When tetragonal TlPbClI2 in P4/mmm is calculated with RPBE, the V/N is 48.7 Å^3/atom.

We ran PBE on CoNiSi4 in R-3m and found that its V/N is 13.0 Å^3/atom.

We ran MACE-MPA-0 (machine-learned potential) on trigonal Cu2InGaO4 in P-3m1 and found that its V/N is 12.9 Å^3/atom.

When tetragonal BaCaTi2O6 in P4mm is calculated with PBE, the V/N is 13.0 Å^3/atom.

When Ti2Sn in P63/mmc is calculated with MACE-MPA-0 (machine-learned potential), the V/N is 18.2 Å^3/atom. Experimentally, Ti2Sn (P63/mmc) has a volume of 17.81 Å³/atom (diffraction).

We ran Stillinger-Weber (force field) on Zn6SeS2Te3 in P31m and found that its V/N is 24.7 Å^3/atom.

When rhombohedral Ca2SbF in R-3m is calculated with PET-MAD-S 1.6 (machine-learned potential), the V/N is 24.9 Å^3/atom.

When tetragonal Hf3ZrO8 in I-42m is calculated with PBE, the V/N is 11.4 Å^3/atom.

We ran PBE on Ni3CuSn2 in P-6m2 and found that its V/N is 14.5 Å^3/atom.

When pyrochlore Lu2Hf2O7 is calculated with PBE, the V/N is 12.7 Å^3/atom.

When hexagonal NiCu in P-6m2 is calculated with EAM (force field), the V/N is 11.5 Å^3/atom.

When rhombohedral VTaCSi in R3m (+2% uniaxial strain along [0001]) is calculated with PET-MAD-S 1.6 (machine-learned potential), the V/N is 12.7 Å^3/atom.

We ran r2SCAN on trigonal Pb2HgS2Te in P3m1 and found that its V/N is 31.3 Å^3/atom.

When AlB3P4 in Pmm2 is calculated with r²SCAN+D3(BJ), the V/N is 17.9 Å^3/atom.

When tetragonal LiBiGe2O6 in P4/mmm (at 12 GPa) is calculated with r2SCAN, the V/N is 10.0 Å^3/atom.

We ran LDA on Sn4S5Se3 in R3m (-0.75% uniaxial strain along [1-100]) and found that its V/N is 23.5 Å^3/atom.

We ran PET-MAD-S 1.6 (machine-learned potential) on ZrSiS in P4/nmm (-0.8% biaxial strain in the (110) plane) and found that its V/N is 16.9 Å^3/atom. Experiment gives unstrained ZrSiS (P4/nmm) a volume of 16.86 Å³/atom (diffraction).

We ran PBE on La4Ni3O8 in I4/mmm (+1% biaxial strain in the (001) plane) and found that its V/N is 14.0 Å^3/atom. In experiments on unstrained La4Ni3O8 (I4/mmm), the volume is 13.72 Å³/atom (diffraction).

When tetragonal Cd5S2Se2Te in I-4m2 is calculated with Stillinger-Weber (force field), the V/N is 27.6 Å^3/atom.

We ran PET-OMAD-S+D3(BJ) (machine-learned potential) on orthorhombic Cs2Pt3S2Se2 in Fmm2 and found that its V/N is 25.0 Å^3/atom.

When tetragonal Al4P2AsSb in P-42m is calculated with LDA, the V/N is 22.5 Å^3/atom.

When WN in P63mc is calculated with PBEsol, the V/N is 11.5 Å^3/atom. When WN (P-6m2) is measured, the volume is 10.23 Å³/atom (diffraction).

When rhombohedral Tm2NiAl6Si4 in R-3m is calculated with PBE, the V/N is 18.7 Å^3/atom.

We ran PET-OMat-S (machine-learned potential) on LaScAl2O6 in Imm2 and found that its V/N is 10.5 Å^3/atom.